{"formula": "Al1 Ru9", "sg": "P-6m2", "xc": "SevenNet-0 (machine-learned potential)", "polycrystalline shear modulus in the Voigt-Reuss-Hill approximation [GPa]": 30.65, "E_VRH [GPa]": 88.58, "c11 [GPa]": 313.6, "c12 [GPa]": 267.8, "c13 [GPa]": 218.9, "c33 [GPa]": 369.1}
{"formula": "Ca2 Hg1 Pt2", "sg": "Immm", "xc": "r2SCAN+SOC", "atomic volume [Å^3/atom]": 22.1}
{"formula": "C1 Ca6 Mg2 N1", "sg": "P4/mmm", "xc": "r²SCAN", "density of states within about 0.2 eV of the Fermi energy [states/eV per atom]": 0.824}
{"formula": "Ga4NPAs2", "sg": "C2", "xc": "SOGGA11", "formation energy from the elements [eV atom⁻¹]": -0.12}
{"formula": "Ca1 Lu4 O8 Sr1", "sg": "Amm2", "xc": "SevenNet-l3i5 (machine-learned potential)", "remark": "without LO-TO splitting", "highest Γ-point phonon frequency [1/cm]": 579}
{"formula": "V4AuAlB2", "sg": "P-6m2", "xc": "LDA", "density of states within about 0.2 eV of the Fermi energy [states/eV per atom]": 0.471}
{"formula": "La2 Mg1 Mo1 O6", "sg": "R-3", "xc": "mBEEF", "density of states within about 0.2 eV of the Fermi energy [states/eV per atom]": 0.456, "spin polarization P close to the Fermi level [%]": 100, "largest atomic spin magnetic moment [μ_B]": 1.631}
{"formula": "Ge1 O4 Si1", "sg": "P-421m", "case": "(001) in-plane biaxial strain of -0.8%", "xc": "PBEsol", "electron effective mass m* [m₀]": 0.34}
{"formula": "C24H18N6", "sg": "P-1", "case": "(010) in-plane biaxial strain of +2.4%", "xc": "r2SCAN+rVV10", "calculated smallest direct gap [eV]": 0.264}
{"formula": "Cs3Na3Bi2", "sg": "P3m1", "xc": "HSE06", "calculated smallest direct gap [eV]": 0.163}
{"formula": "Xe", "sg": "P63/mmc", "case": "(0001) in-plane biaxial strain of -2.4%", "xc": "HSE06+D3", "a [Å]": 4.565, "unit cell dimension c [Å]": 7.710, "density ρ [g/cc]": 3.134, "mean nearest-neighbour (NN) spacing [Å]": 4.565, "d_min(Xe–first shell) [Å]": 4.565, "longest Xe–X distance (X = first-shell neighbor) [Å]": 4.670, "experimental value": "Xe (P63/mmc): a = 4.34 Å (film, 26 K); unstrained Xe (fcc, Fm-3m): density = 3.77 g/cm³"}
{"formula": "Al1 Ga6 Mg1", "sg": "P4/mmm", "case": "pressurized to 10 GPa", "xc": "r²SCAN", "remark": "doubtful: the k-mesh, or the interpolation on it, may be too coarse", "a [Å]": 3.878, "unit cell dimension c [Å]": 8.223}
{"formula": "K3 Mg1 O12 P3 Zn2", "sg": "C2", "xc": "PBEsol", "electron effective mass m* [m₀]": 0.53}
{"formula": "ZnCdTaN3", "sg": "Cm", "xc": "HSE06", "calculated E_g [eV]": 2.66}
{"formula": "Pu3 Sn1", "sg": "P4mm", "case": "(100) in-plane biaxial strain of +0.5%", "xc": "PBEsol", "atomic volume [Å^3/atom]": 23.6}
{"formula": "Sc6MgZnO2", "sg": "Fm-3m", "case": "+1.6% biaxial strain in the (110) plane", "xc": "r2SCAN+D3(BJ)", "density of states within about 0.2 eV of the Fermi energy [states/eV per atom]": 0.488, "strain energy [meV/atom]": 6.168, "average in-plane stress (tensile positive) [GPa]": 3.555}
{"formula": "Ga1 Ni1 W1", "sg": "Cmmm", "xc": "SevenNet-l3i5 (machine-learned potential)", "remark": "doubtful: it relaxed to a cell whose proportions differ from the given one's by over 8%", "formation energy from the elements [eV atom⁻¹]": -0.02}
{"formula": "C6H16Cu2N2O12", "sg": "P-1", "case": "pressurized to 1 GPa", "xc": "HSE06+D3(BJ)", "calculated smallest direct gap [eV]": 0.741}
{"formula": "Ba3Mg2Cu2Sb4", "sg": "P-3m1", "xc": "vdW-DF3-opt2", "formation energy from the elements [eV atom⁻¹]": -0.77}
{"formula": "Fe1 Pt4 Rh1", "sg": "Amm2", "xc": "mBEEF", "density of states within about 0.2 eV of the Fermi energy [states/eV per atom]": 1.018, "spin polarization P close to the Fermi level [%]": -0.83, "largest atomic spin magnetic moment [μ_B]": 3.499}
{"formula": "Ge1 S2 Sr1", "sg": "P4/mmm", "xc": "GAM", "c13 [GPa]": 21.33, "c33 [GPa]": 106.6, "c44 [GPa]": 23.22, "ν (Hill average)": 0.240, "polycrystalline P-wave velocity [km/s]": 4.987, "polycrystalline shear wave velocity [km/s]": 2.917}
{"formula": "WZ AlAs", "case": "[0001] axis strained uniaxially by -2%", "xc": "PBEsol", "a [Å]": 4.025, "unit cell dimension c [Å]": 6.456, "density ρ [g/cc]": 3.736, "mean nearest-neighbour (NN) spacing [Å]": 2.444, "d_min(Al–first shell) [Å]": 2.444, "longest Al–X distance (X = first-shell neighbor) [Å]": 2.453, "experimental value": "unstrained AlAs (zincblende, F-43m): density = 3.717 g/cm³ (300 K)"}
{"formula": "Sn2Ge5Te7", "sg": "R-3m", "case": "-1% uniaxial strain along [0001]", "xc": "PET-OMAD-S (machine-learned potential)", "strain energy [meV/atom]": 0.349, "axial stress under uniaxial loading (tensile positive) [GPa]": -0.433}
{"formula": "La4 Mg4 N4 O3 S1", "sg": "Cm", "case": "(001) in-plane biaxial strain of +4.5%", "xc": "r²SCAN", "strain energy [meV/atom]": 20.00, "average in-plane stress (tensile positive) [GPa]": 4.120}